DFT results

Hf2ZrS4Se2 (P3m1, no. 156), +1% biaxial strain in the (0001) plane; r²SCAN+rVV10; electron band mass: 0.61 m_e
α-V2O5 (Pmmn); DFT-PBE; volume per atom: 13.3 Å³/atom [experimental value: volume = 12.91 Å³/atom (diffraction)]
2H-GaAs, -2.4% uniaxial strain along [1-100], other dimensions held; Tersoff (force field) (remark: without LO-TO splitting); highest optical phonon frequency at Γ: 361 cm-1 [experimental value: GaAs (P63mc): highest zone-centre phonon = 267 cm⁻¹ (nanostructure, Raman scattering at room temperature)]
Bi2S3, sheet, -2% biaxial strain in its plane; WC; electron band mass: 0.15 m_e
Pd7Se2 (P21/c), -2.4% biaxial strain in the (010) plane; DFT-PBEsol; density of states within about 0.4 eV of the Fermi energy: 0.565 states/eV per atom; strain energy Es: 8.880 meV atom⁻¹; mean in-plane stress (negative in compression): -3.924 GPa
NbVO5 (Cm); DFT-PBEsol; hole effective mass (harmonic mean over directions): 2.049 m_e
wurtzite CdS (P63mc), -0.8% uniaxial strain along [11-20]; WC; volume per atom: 24.5 Å³/atom [experimental value: unstrained CdS (P63mc): volume = 25.12 Å³/atom (diffraction)]
Al2NP (P-4m2, no. 115), on the lattice of Ga2NP; PBE+D3(BJ) (remark: doubtful); density of states within about 0.2 eV of the Fermi energy: 0.084 states/eV per atom
Pt3GeSe4, sheet; DFT-PBEsol (remark: doubtful); ionization potential: 5.57 eV
GeSiN2O (Cc, no. 9); DFT-PBE; static dielectric constant κ: 6.9
La2O2Te (I4/mmm, no. 139), -1% biaxial strain in the (001) plane; DFT-PBE; strain energy Es: 2.368 meV atom⁻¹; mean in-plane stress (negative in compression): -1.607 GPa
SnZrS4, sheet, +2% uniaxial strain in its plane, at right angles to a shortest lattice vector; DFT-PBEsol; min. optical phonon freq. at Γ (imag. as negative): 22.05 cm-1
PtCu2Al3 (Fmm2); DFT-r2SCAN; maximum first-shell bond length around aluminum: 3.271 angstrom
PbLiAs (P42/mmc, no. 131); DFT-PBEsol; B0: 36 GPa
Mn2SbPb (P-6m2), -1% biaxial strain in the (0001) plane; DFT-PBE; out-of-plane strain ε⊥ for the (0001) orientation: 0.885 %
SnO (Cmc21, no. 36), at 2 GPa; rev-vdW-DF2; maximum first-shell bond length around oxygen: 2.419 angstrom; volume change: -6.609 %
Bi4SnTe7 (P-3m1, no. 164); GLLB-SC; computed lowest direct band-gap energy E_dir: 0.711 eV
Al3AsSb2 (Imm2, no. 44); DFT-PBE; computed electronic band gap: 1.03 eV
ordered Cd0.25Zn0.75O (P3m1, no. 156), +4.5% uniaxial strain along [0001], other dimensions held; PET-OMAD-S+D3(BJ) (machine-learned potential) (remark: without LO-TO splitting); highest optical phonon frequency at Γ: 553 cm-1
HfZr2TiN4 (Imma), Imma order with 46% unlike pairs; DFT-r2SCAN (remark: doubtful: it includes the strain energy of another functional's geometry); formation enthalpy: -1.97 eV/atom
anti-K2NiF4-type Ca4P2O, +3.38% shear strain between [001] and [110]; DFT-PBEsol; nearest-neighbor distance averaged over all atoms: 2.507 angstrom; shortest Ca–neighbor distance in the first coordination shell: 2.229 angstrom; maximum first-shell bond length around calcium: 2.846 angstrom
rocksalt NaBr, +1.2% biaxial strain in the (001) plane; PBE+D3(BJ); min. optical phonon freq. at Γ (imag. as negative): 132.0 cm-1; average high-frequency dielectric constant: 2.885; n_avg (long-wavelength limit, mean over directions): 1.698; ne − no: -0.003 [experimental value: unstrained NaBr (Fm-3m): refractive index = 1.609 (at 5000 nm); unstrained NaBr (NaCl structure, Fm-3m): electronic permittivity = 2.62 (square of refractive index)]
Ti2LuRbO6 (Amm2, no. 38); MACE-MPA-0 (machine-learned potential); formation enthalpy: -3.08 eV/atom
ordered In0.5Ga0.5S0.5Se0.5 (P3m1, no. 156), +3% biaxial strain in the (0001) plane; PET-OMat-S+D3(BJ) (machine-learned potential); strain energy Es: 13.01 meV atom⁻¹; mean in-plane stress (negative in compression): 2.611 GPa
L12 NiFe3; MS2; net magnetic moment μ: 1.56 μB per atom
CsB2C6 (Amm2, no. 38), +0.8% uniaxial strain along [010]; DFT-PBE; cell length a: 6.102 angstrom; b: 5.141 angstrom; unit-cell edge length c: 9.026 angstrom; density ρ: 2.658 g/cc; nearest-neighbor distance averaged over all atoms: 1.664 angstrom; shortest C–neighbor distance in the first coordination shell: 1.420 angstrom
Sr2CuWS6 (Fm-3m); PET-OMAD-S (machine-learned potential); B0: 78 GPa
RbAgO (I4/mmm), -1.5% biaxial strain in the (001) plane, other dimensions held; revPBE+D3(BJ); computed lowest direct band-gap energy E_dir: 1.674 eV
rock-salt TiN (Fm-3m); WC; formation enthalpy: -1.95 eV/atom [experimental value: formation enthalpy = -80.5 kcal/mol (face-centred cubic)]
ordered Ga0.4Al0.6P0.6As0.4 (Cm, no. 8), -4.5% biaxial strain in the (100) plane; DFT (LDA); volume per atom: 19.6 Å³/atom
NaO (P42/mmc, no. 131); PET-OMAD-S (machine-learned potential); min. optical phonon freq. at Γ (imag. as negative): -756.7 cm-1
antifluorite Na2S (Fm-3m), +1.6% biaxial strain in the (001) plane, other dimensions held; PET-OMat-S (machine-learned potential); strain energy Es: 2.601 meV atom⁻¹; mean in-plane stress (negative in compression): 0.996 GPa